Formula, Space group, Theory, Result, measured
LaPtBi, P63mc, r²SCAN, D(E) averaged from about 0.2 eV below to about 0.2 eV above EF 0.280 states/eV per atom, -
FeCo2Ni2, R-3m, EAM (force field), cell volume per atom 11.1 Å³ per atom, -
Sr2NH, Fd-3m, r²SCAN, bulk modulus K 47 GPa, -
CoGaRuV, P4mm, r²SCAN, net magnetization 0.29 μB per atom, "CoGaRuV (alloy, Pm-3m): saturation moment per atom 0.21 μB (5 K, VSM magnetisation isotherm up to 40 kOe)"